We ran DFT-PBE on 6H-ZnS (space group P63mc) (+0.8% biaxial strain in the (0001) plane) and found that its calculated minimum direct band gap is 2.177 eV. Experiment gives unstrained ZnS (6H, P63mc) a band gap of 3.84 eV.

We ran HSE06@PBE on GeSi3O8 (space group P-4) (+1.5% biaxial strain in the (001) plane) and found that its calculated minimum direct band gap is 7.149 eV.

When wurtzite GaP (space group P63mc) is calculated with DFT-PBE, the calculated minimum direct band gap is 1.288 eV. In the lab, GaP (P63mc) shows a band gap of 2.19 eV (nanostructure, film, 10 K, photoluminescence excitation).

When zinc-blende ZnTe (-1.5% biaxial strain in the (001) plane, other dimensions held) is calculated with HSE06@PBE, the calculated minimum direct band gap is 2.052 eV. As measured, unstrained ZnTe (F-43m) has a band gap of 2.3 eV (bulk).

We ran PBE0@PBE on BaSrZrHfO6 (space group Pmmm) (at 2.5 GPa) and found that its calculated minimum direct band gap is 6.071 eV.

When In3PAs2 (space group P3m1) is calculated with SCAN, the calculated minimum direct band gap is 0.224 eV. In the lab, In3PAs2 (alloy, F-43m) shows a band gap of 0.7 eV (0 K, transmission edge and photoluminescence).

When MgSnZn2O4 (space group P3m1) is calculated with hybrid DFT (HSE06), the calculated minimum direct band gap is 1.247 eV.

When Pb4Zn2SeTe5 (space group Pm) is calculated with HSE06@PBE, the calculated minimum direct band gap is 1.392 eV.

We ran revPBE on a two-dimensional (2D) nanosheet of SnBrI (on the lattice of PbBrI) and found that its calculated minimum direct band gap is 2.682 eV.

When In7Te10 (space group R32) (-1.2% biaxial strain in the (11-20) plane) is calculated with DFT-PBEsol, the calculated minimum direct band gap is 0.848 eV.

We ran GFN1-xTB (tight binding) on ScB7N8 (space group Cm) and found that its calculated minimum direct band gap is 0.484 eV.

We ran HSE06@PBE on TaNbO5 (space group Pmn21) (+1% uniaxial strain along [001]) and found that its calculated minimum direct band gap is 4.777 eV.

We ran GW (G0W0 from PBE) on ScBiO3 (space group R3c) and found that its calculated minimum direct band gap is 4.134 eV.

When Bi3SbTe6 (space group Pm) (+2.4% uniaxial strain along [100]) is calculated with DFT (LDA), the calculated minimum direct band gap is 0.170 eV.

When rutile HfO2 (+1% biaxial strain in the (001) plane) is calculated with DFT-PBE, the calculated minimum direct band gap is 3.831 eV. Measurements on unstrained HfO2 (monoclinic, P21/c) find a smallest direct gap of 5.61 eV (powder, 300 K, diffuse reflectance).

We ran HSE06@PBE on WMo3Te8 (space group Pmm2) and found that its calculated minimum direct band gap is 1.243 eV.

When YLaSiGeO7 (space group P1) (+1.2% biaxial strain in the (010) plane) is calculated with DFT (r2SCAN), the calculated minimum direct band gap is 4.999 eV.

When hexagonal La2O3 (space group P-3m1) (+3% biaxial strain in the (0001) plane) is calculated with GW (G0W0 from PBE), the calculated minimum direct band gap is 5.395 eV. In experiments on La2O3 (C-form, Ia-3), the optical gap is 5.6 eV (film, onset of strong absorption, UV absorption edge).

When Ga5AlN6 (space group Cm) (-3.6% biaxial strain in the (001) plane, other dimensions held) is calculated with DFT-PBE, the calculated minimum direct band gap is 2.830 eV.

We ran DFT-PBEsol on Pb2SnTiO6 (space group P21/c) and found that its calculated minimum direct band gap is 1.526 eV.

When calcite-type CdCO3 is calculated with DFT (LDA), the calculated minimum direct band gap is 3.743 eV.

When Hf4S5TeSe2 (space group Cm) is calculated with HSEsol, the calculated minimum direct band gap is 0.600 eV.

When LaYAl2O6 (space group I-42m) is calculated with HSE06@PBE, the calculated minimum direct band gap is 5.462 eV.

We ran hybrid DFT (HSE06) on RuFe3Si4 (space group R3) (+0.5% biaxial strain in the (0001) plane) (remark: doubtful: the step to a band edge, which was taken from another method's bands, may not hold here) and found that its calculated minimum direct band gap is 1.276 eV.